Simulation summary

HSE gives RaHI (P4/nmm) a calculated VBM–CBM gap of 3.83 eV.

r²SCAN gives HfRhSn (P-62m) a calculated VBM–CBM gap of 0.00 eV.

HSE predicts that lanarkite (Pb2O(SO4)) has a calculated VBM–CBM gap of 4.30 eV.

HSE gives MnCl3 (R3) a calculated VBM–CBM gap of 1.55 eV.

G0W0 with spin-orbit coupling gives Li2CdGeO4 (I-42m) a calculated VBM–CBM gap of 4.72 eV.

HSE predicts that Li4MgN2 (I4_1/amd) has a calculated VBM–CBM gap of 2.39 eV.

HSE gives BiRe3O12 (P6_3/m) a calculated VBM–CBM gap of 4.79 eV.

HSE gives Rb2LuInF6 (R3) a calculated VBM–CBM gap of 5.05 eV.

HSE06+D3 predicts that BiBr3 (Cmcm) has a calculated VBM–CBM gap of 2.91 eV.

DD-r²SCANH with spin-orbit coupling gives BaSrNH (P3m1) a calculated VBM–CBM gap of 2.95 eV.

r²SCAN+rVV10 gives Mg2P2Se6 (P-31m) a calculated VBM–CBM gap of 2.23 eV.

HSE predicts that beta-GaS (P63/mmc) has a calculated VBM–CBM gap of 2.88 eV. Experimentally, it has a band gap of 2.55 eV (derivative of transmittance and reflectance spectra).